- CdZn$_2$S$_2$Te (P3m1): Stillinger-Weber (force field) G$_{Hill}$ 33.75 GPa, E$_{VRH}$ 89.82 GPa, C$_{11}$ 154.2 GPa, C$_{12}$ 74.15 GPa, C$_{13}$ 57.28 GPa, C$_{33}$ 120.3 GPa
- CrBr$_2$ (C2/m), at 6 GPa: r2SCAN+rVV10 (remark: not the ground state; without LO-TO splitting) highest optical phonon frequency at Γ 287 cm-1
- Ga2AlBN4 (Cm), at 4.5 GPa: rVV10 d$_{max}$ from N to its first coordination shell 1.826 Å, volume change -12.87 %
- KScZr$_2$O$_6$ (Pmm2): SCAN formation enthalpy -3.38 eV per atom
- TaNbO$_5$ (Pmc2$_1$): DFT-LDA volume per atom 16.2 Å^3/atom
- MgCuP (Pnma), +4.5% shear strain between [100] and [001]: HSE calculated minimum direct band gap 1.431 eV
- ordered Mg$_{0.5}$Zn$_{0.5}$O (P3m1), -2.25% biaxial strain in the (0001) plane: WC calculated minimum direct band gap 1.679 eV; vs measured: Mg0.5Zn0.5O (alloy, P63mc): band gap = 4.5 eV (film)
- MnSnO$_3$ (R3c): DFT-LDA magnetic moment per atom 0.00 Bohr magnetons per atom
- W3Mo (P2/m): PW91 volume per atom 16.1 Å^3/atom
- ordered Zr$_{0.75}$Ti$_{0.25}$O$_2$ (P-4m2), at 6 GPa: optB88-vdW calculated minimum direct band gap 2.383 eV
- ZrCuPb (P63/mmc): GGA-PBE volume per atom 19.9 Å^3/atom
- Mn$_2$CoNi (Pmmm), at 12 GPa: GGA-PBE magnetic moment per atom 0.00 Bohr magnetons per atom
- NaBr (Pm-3m): HSE06@PBE calculated minimum direct band gap 4.548 eV; vs measured: NaBr (Fm-3m): band gap = 7.1 eV
- ordered W$_{0.5}$Mo$_{0.5}$Te$_2$, sheet: r²SCAN DOS(E$_F$) 0.119 states/eV per atom
- Mg$_2$CdHg$_3$O$_6$ (R3): r²SCAN volume per atom 15.2 Å^3/atom
- jacutingaite (Pt$_2$HgSe$_3$): MACE-MPA-0 (machine-learned potential) volume per atom 22.6 Å^3/atom; vs measured: Pt2HgSe3 (C2/m): volume = 23.82 Å³/atom (diffraction)
- L21 CrCo$_2$Al: GGA-PBE magnetic moment per atom 0.75 Bohr magnetons per atom; vs measured: saturation moment per atom = 0.388 μB
- MoSi (Cmmm): revPBE calculated E$_{gap}$ 0.00 eV
- LiAgCl$_2$ (P4/mmm): GGA-PBEsol K$_0$ 47 GPa
- Cu$_2$ScAlO$_4$ (P-3m1): HSE calculated minimum direct band gap 3.797 eV
- ScGaO$_3$ (C2/m): DFT-LDA (remark: doubtful: it includes the strain energy of another functional's geometry) formation enthalpy -2.95 eV per atom
- GaInAsSb (C2/m): GGA-PBE volume per atom 24.3 Å^3/atom
- SrZrGaSb (Amm2): GGA-PBE a-axis lattice constant 4.041 Å, lattice parameter b 4.218 Å, lattice parameter c 12.95 Å, ρ 5.573 g/cm3, mean distance to the closest neighbouring atom 2.916 Å, minimum distance from Zr to its nearest neighbors 2.921 Å
- NaSnNiF6 (P321): r²SCAN magnetic moment per atom 0.13 Bohr magnetons per atom
- orthorhombic Ca$_2$Si (Pnma): GGA-PBEsol volume per atom 26.6 Å^3/atom
- PdCo$_3$ (Fm-3m): GGA-PBE DOS near E$_F$ (about ±0.2 eV) 1.030 states/eV per atom, average v$_F$ 2.911 10⁵ m/s, spin polarization near E$_F$ -73.50 %, largest single-site spin moment (m$_{max}$) 1.909 μ_B
- TiRu3O8 (Immm), +0.8% biaxial strain in the (001) plane: r²SCAN volume per atom 10.6 Å^3/atom
- NbP (P6$_3$mc): r²SCAN average v$_F$ 2.620 10⁵ m/s
- Mo2NiCo (P3m1), on the lattice of Mo2RuCo: r²SCAN magnetic moment per atom 0.43 Bohr magnetons per atom
- MgZnCl4 (C2/m), -0.8% biaxial strain in the (100) plane: DFT-LDA (remark: doubtful: it includes the strain energy of another functional's geometry) ΔE vs. the undeformed cell -3.021 meV per atom
- GaAl3PSb3 (Cm): HSE06@PBE calculated E$_{gap}$ 1.02 eV
- B12PbSi (P4/mmm): PET-MAD-S 1.6 (machine-learned potential) lowest q = 0 optical phonon frequency ν$_{opt}$ (minus sign if imaginary) -228.0 cm-1